Computed values

Formula & Symmetry & Case & Method & Result & experimental value \\
\hline
Sr5AuBi3 & P6_3/mcm & - & r2SCAN+rVV10 & density 6.74 g/cm³; energy above competing phases -39 meV/atom; cohesive energy 3.43 eV/atom; states at Fermi level 0.04 per eV per atom & - \\
ordered GeSe0.5S0.5 & Pmc2_1 & - & r2SCAN's bands fitted to HSE06's (with spin-orbit coupling) & band gap of the bands used, in HSE06 with spin-orbit coupling 1.36 eV & - \\
HfTaNb2C2N2 & I4/mmm & - & r²SCAN & shear modulus 188 GPa; Young's modulus 470 GPa & - \\
RbKZn3Te4 & Ima2 & - & r2SCAN+rVV10 & calculated least direct gap 2.05 eV & - \\
cubic barium zirconate & Pm-3m & - & HSE & energy of formation -3.4 eV/atom & formation enthalpy = -1780 kJ/mol (298 K, Barin's thermochemical tables) \\
Sb3AsO6 & R-3m & - & r2SCAN+rVV10 & calculated band gap 3.2 eV & - \\
Sn5Sb6 & R-3m & - & r²SCAN & net moment 0.0 μB/atom & - \\
AlWO4 & C2/m & - & r²SCAN & net moment 0.0 μB/atom & - \\
Cs3K3GaSb3 & P6_3/mmc & - & HSE06+D3 & calculated band gap 0.0 eV & - \\
Al4Si & R-3m & - & r²SCAN & volume 15 Å³/atom & - \\
Cs2WO3(TeO3) & P2_13 & (100) surface plane & r²SCAN & ionization energy 6.6 eV & - \\
calcium tetraborate & Pmn2_1 & - & r²SCAN & density 3.35 g/cm³; energy above competing phases 6 meV/atom; cohesive energy 6.69 eV/atom & - \\